Q: What does r2SCAN+SOC give for Sc2InAlN4 (P4/mmm)?
A: The Voigt–Reuss–Hill shear modulus is 143.3 GPa, the Young's modulus E in the Hill approximation is 347.8 GPa, the second-order elastic constant C11 is 427.2 GPa, the second-order elastic constant C12 is 66.83 GPa and the second-order elastic constant C13 is 124.7 GPa.

Task: estimate the PET-MAD-S 1.6 (machine-learned potential) result for fluorite-type CuAl2 (Fm-3m).
Answer: Voigt–Reuss–Hill shear modulus 64.39 GPa, Young's modulus E in the Hill approximation 159.4 GPa, second-order elastic constant C11 168.9 GPa, second-order elastic constant C12 67.63 GPa, second-order elastic constant C44 75.60 GPa and Poisson's ratio νH in the Hill approximation 0.238
In the lab, CuAl2 (I4/mcm) shows a shear modulus of 41.4 GPa (4.2 K, ultrasonic pulse-echo) and a Poisson's ratio of 0.34 (4.2 K, ultrasonic pulse-echo). In the lab, CuAl2 (body-centred tetragonal, I4/mcm) shows a Young's modulus of 105 GPa.

Q: What does DFT (PBE) give for 2H-gallium arsenide?
A: The Voigt–Reuss–Hill shear modulus is 38.81 GPa, the Young's modulus E in the Hill approximation is 96.24 GPa, the second-order elastic constant C11 is 119.3 GPa, the second-order elastic constant C12 is 39.82 GPa and the second-order elastic constant C13 is 25.02 GPa.
As measured, GaAs (F-43m) has a shear modulus of 46.6 GPa. As measured, GaAs (zincblende, F-43m) has a Young's modulus of 120.4 GPa (isotropic polycrystal average).

Q: What does PBE+D3(BJ) give for rock salt sodium fluoride?
A: The Voigt–Reuss–Hill shear modulus is 31.11 GPa, the Young's modulus E in the Hill approximation is 77.72 GPa, the second-order elastic constant C11 is 113.3 GPa, the second-order elastic constant C12 is 20.77 GPa and the second-order elastic constant C44 is 23.74 GPa.
When NaF (Fm-3m) is measured, the shear modulus is 30.7 GPa, the Young's modulus is 79.01 GPa (single crystal), the C11 is 97 GPa (cubic, single crystal, 298 K), the C12 is 24.3 GPa (295 K) and the C44 is 28.22 GPa (cubic, single crystal, 300 K).